Computed values

Within PBE, ZrTiN (Pmn21) is found to have an enthalpy of formation of -1.24 eV/atom.
Within PBE, ZrTiGe2Si2 (F222) (+1.5% biaxial strain in (001), no Poisson relaxation) is found to have an average nearest-neighbour interatomic distance of 2.671 Å, a shortest Si nearest-neighbour distance of 2.660 Å and a first-shell Si bond distance (max.) of 2.990 Å.
Within PBE, dolomite-type MgCdC2O6 (R-3) (+5.4% shear strain between [1-100] and [0001]) is found to have a conduction-band effective mass of 0.89 m_e.
PbSrTi2O6 (P4mm) was studied in GW (G0W0 from PBE), where its computed lowest direct band-gap energy E_dir equals 3.955 eV.
Within LDA, V2S2SeTe (P3m1) (lattice fixed to that of Sn2S2SeTe) is found to have a DOS within ~0.2 eV of E_F of 1.188 states/eV per atom, a spin polarisation near the Fermi level of 82.05 % and a maximum spin magnetic moment on a single atom of 1.407 Bohr magnetons.
Within MACE-MPA-0 (machine-learned potential), AgInOSe (Pmm2) (remark: doubtful: it includes the strain energy of another functional's geometry) is found to have an enthalpy of formation of -0.32 eV/atom.
cubic perovskite lanthanum aluminium oxide was studied in GW (G0W0 from PBE), where its computed bandgap equals 4.63 eV. In experiments on LaAlO3 (perovskite), the band gap is 5.6 eV (d-state bandgap).
Zr2HfSe6 (I4/mmm) (at p = 6 GPa) was studied in WC, where its DOS within ~0.2 eV of E_F equals 0.478 states/eV per atom.
α-bismuth iron oxide (biaxially strained by -1% in the (10-10) plane) was studied in PET-OMat-S (machine-learned potential) (remark: not the ground state), where its strain-induced change in total energy equals 1.343 meV atom⁻¹ and its mean biaxial stress (tension positive) equals -1.675 GPa.
Within PBE, delta-H3AlO3 is found to have a conduction-band effective mass of 0.41 m_e.
SiSn (R3m) (-1.5% biaxial strain in the (0001) plane) was studied in PBEsol, where its atomic volume equals 26.2 Å³ per atom.
Within HSE06@PBE, Hf2ZrSnS8 (I-42m) is found to have a computed bandgap of 1.94 eV.
Within PET-OMat-S (machine-learned potential), RuCuAl (F-43m) is found to have a min. optical phonon freq. at Γ (imag. as negative) of 174.0 cm-1.
MgAlCH (P4/mmm) was studied in PBEsol, where its C33 equals 273.3 GPa and its C44 equals 75.73 GPa.
Within PBEsol, SnGeO4 (I41/a) is found to have an atomic volume of 10.4 Å³ per atom.
Within PBE+U, BaYCo4O7 (Cmc21) is found to have an enthalpy of formation of -2.12 eV/atom.
La2CuP2Se (P-6m2) was studied in MACE-MPA-0 (machine-learned potential), where its C11 equals 61.56 GPa, its C12 equals 29.01 GPa, its C13 equals 36.63 GPa, its C33 equals 113.3 GPa and its C44 equals -19.86 GPa.
Within PBE, BaSrRu2O6 (P4/mmm) (-2% uniaxial strain along [110]) is found to have an atomic volume of 12.7 Å³ per atom.
Within PBE, GeHfO4 (Cmmm) (-2.4% uniaxial deformation along [001], cell otherwise fixed) is found to have a strain-induced change in total energy of 9.863 meV atom⁻¹ and a uniaxial stress (+ tensile, − compressive) of -11.55 GPa.
Within PBE, SnZn4S3Se2 (R3m) is found to have an enthalpy of formation of -0.62 eV/atom.
BN (P-6m2) was studied in GFN1-xTB (tight binding), where its atomic volume equals 9.3 Å³ per atom. When BN (F-43m) is measured, the volume is 5.91 Å³/atom (diffraction).
rutile hafnium(IV) oxide was studied in PBEsol (remark: doubtful; without LO-TO splitting), where its maximum zone-center phonon frequency (no LO-TO splitting) equals 799 cm-1. When HfO2 (P21/c) is measured, the highest zone-centre phonon is 773 cm⁻¹ (Raman scattering).
Within PET-OMat-S (machine-learned potential), Ti2AgIn (P4mm) (ε_[100] = +2%, uniaxial) is found to have a min. optical phonon freq. at Γ (imag. as negative) of 108.0 cm-1.
Sn3S4Se2 (Cm) (biaxially strained by -0.75% in the (001) plane) was studied in PET-OMAD-S+D3(BJ) (machine-learned potential), where its strain-induced change in total energy equals 0.987 meV atom⁻¹ and its mean biaxial stress (tension positive) equals -0.990 GPa.
LiLaCdAs2 (Pmmm) was studied in PBEsol, where its atomic volume equals 21.1 Å³ per atom.
PdCo3 (P-6m2) was studied in PBEsol, where its atomic volume equals 11.6 Å³ per atom.
CrFe2Al (Fm-3m) was studied in PET-OMat-S (machine-learned potential) (remark: without LO-TO splitting), where its maximum zone-center phonon frequency (no LO-TO splitting) equals 378 cm-1.
Within PBE, Ta4CoNi3Si4 (Pm) (remark: doubtful: the average over energy may be far from the value at the Fermi level itself, and can even change the other way) is found to have a DOS within ~0.4 eV of E_F of 0.585 states/eV per atom.
Within PBEsol, cubic dimagnesium stannide is found to have a Poisson's ratio (Voigt–Reuss–Hill average) of 0.235, a polycrystalline longitudinal sound velocity of 4.747 km s⁻¹, a polycrystalline shear wave velocity of 2.795 km s⁻¹ and a Debye temperature (elastic) of 313.1 K. Measurements on it find a Debye temperature of 340 K (from elastic constants, from measured elastic constants).
Within PET-MAD-S 1.6 (machine-learned potential), In2CS (R3m) is found to have an enthalpy of formation of 0.09 eV/atom.
RhAl2 (Fm-3m) was studied in r2SCAN (remark: without LO-TO splitting), where its maximum zone-center phonon frequency (no LO-TO splitting) equals 313 cm-1.
LiBiO2 (I41/amd) was studied in HSE06@PBE, where its computed lowest direct band-gap energy E_dir equals 1.083 eV.